Calculated properties

hybrid DFT (HSE06) run on UCu2P2O10 [C2/m] finished: calculated band gap = 3.77 eV
PET-OMat-S (machine-learned potential) run on Co1 Ni1 Pt1 Ta1 [#216] finished: formation energy = -0.29 eV per atom
PBEsol+DMFT run on Mn1 Mo2 [#139], on the lattice of Nb2Mn finished: largest lasting moment of a d shell in the paramagnet = 2.451 μB, largest instantaneous moment of a d shell = 3.036 μB
DFT-PBEsol run on ordered Mg3Ga0.5Al0.5 [#123] finished: formation energy = -0.04 eV per atom
DD-r2SCANH run on AgP3O8 [C2/m] finished: onset of strong absorption (10 per μm) = 9.810 eV, reflectance at 589 nm = 4.952 %, refractive index at 589 nm = 1.572, extinction coefficient at 589 nm = 0.000, refractive index at 193 nm = 1.672, extinction coefficient at 193 nm = 0.000
DFT-PBEsol run on pyrochlore Bi2Sn2O7 finished: hole mass (harmonic mean over directions) = 3.245 m_e
hybrid DFT (HSE06) run on Mn2 O5 Sr3 [#71] finished: net magnetic moment = 0.73 μB per atom
hybrid DFT (HSE06) run on Mo2 S2 Se2 Te2 W1 [#156], P3m1 order with 4% unlike pairs finished: calculated band gap = 0.00 eV
DFT-PBEsol run on Lu1 Pb1 [#141] finished: density of states within about 0.2 eV of the Fermi level = 0.369 states/eV per atom, mean Fermi velocity = 5.340 10⁵ m/s
DFT (LDA) run on Cs2Hg2Br2I3Cl [Pm], -1.6% uniaxial strain along [001] finished: calculated band gap = 2.24 eV
r2SCAN+D3(BJ) run on C12H4P2Se2 [#2] finished: density = 2.119 g/cm³, mean distance to the nearest neighbour = 1.331 Å, lattice constant a = 3.936 Å, lattice constant b = 8.469 Å, lattice constant c = 17.45 Å, mean distance from the P site to its first shell of neighbours = 1.555 Å
DFT (r2SCAN) run on Ag1 Al6 Co1 Ru2 [#38], at 15 GPa finished: lattice constant a = 4.283 Å, lattice constant b = 4.286 Å, lattice constant c = 13.86 Å, density = 6.928 g/cm³, mean distance to the nearest neighbour = 2.487 Å, shortest distance from Ag to its first shell of neighbours = 2.514 Å
PET-OMat-S (machine-learned potential) run on Ag2MgSnS4 [I-42m] finished: shear modulus (Hill average) = 16.26 GPa, Young's modulus (Hill average) = 44.10 GPa, elastic constant C11 = 62.70 GPa, elastic constant C12 = 46.48 GPa, elastic constant C13 = 44.15 GPa, elastic constant C33 = 66.16 GPa
Vashishta (force field) run on 21H-SiC [#156], -2% biaxial strain in the (0001) plane finished: energy relative to the unstrained cell = 12.41 meV/atom, mean in-plane stress, positive in tension = -9.978 GPa
rVV10 run on Bi1 Cl6 Cr1 [#5], spins up-up-down finished: largest spin moment on one atom = 2.619 μB, energy relative to the parallel start = -1.953 meV per Cr atom
M05-2X run on C14H24Ge2 [#12] finished: calculated smallest direct gap = 8.534 eV
WC run on O8 Pd4 Zn1 [#166] finished: calculated band gap = 0.00 eV
PET-OMat-S (machine-learned potential) run on Y5CoAg4 [P4/mmm] finished: shear modulus (Hill average) = 25.94 GPa, Young's modulus (Hill average) = 68.99 GPa, elastic constant C11 = 92.70 GPa, elastic constant C12 = 49.69 GPa, elastic constant C13 = 56.86 GPa, elastic constant C33 = 97.08 GPa
HSE06+D3 run on C10H5Cl2NO2 [P-1], at 3 GPa finished: lattice constant a = 7.152 Å, lattice constant b = 7.635 Å, lattice constant c = 8.435 Å, density = 2.013 g/cm³, mean distance to the nearest neighbour = 1.237 Å, shortest distance from H to its first shell of neighbours = 1.042 Å [lab value: C10H5Cl2NO2 (P-1): a = 7.5, b = 8.402, c = 8.732 Å (single crystal, 173 K, single-crystal X-ray diffraction, on the paper's own axes)]
DFT (r2SCAN) run on Ga6 N1 Sb5 [#156] finished: density = 5.533 g/cm³, mean distance to the nearest neighbour = 2.480 Å, lattice constant a = 4.198 Å, lattice constant c = 20.48 Å, mean distance from the Sb site to its 4 nearest neighbours = 2.621 Å
TM run on BC8 Si, +1.5% uniaxial strain along [110] finished: energy relative to the unstrained cell = 2.031 meV/atom, uniaxial stress, positive in tension = 2.442 GPa
hybrid DFT (HSE06) run on B6 Sc1 Ti2 [#191] finished: density of states within about 0.4 eV of the Fermi level = 0.158 states/eV per atom, shear modulus (Hill average) = 263.8 GPa, Young's modulus (Hill average) = 583.2 GPa, elastic constant C11 = 660.4 GPa, elastic constant C12 = 51.02 GPa, elastic constant C13 = 88.16 GPa
hybrid DFT (HSE06) run on Al1 Ge3 H12 N1 [#160] finished: calculated band gap = 5.38 eV
r2SCANh run on Hf1 S5 Se1 Sn2 [#8] finished: calculated smallest direct gap = 1.926 eV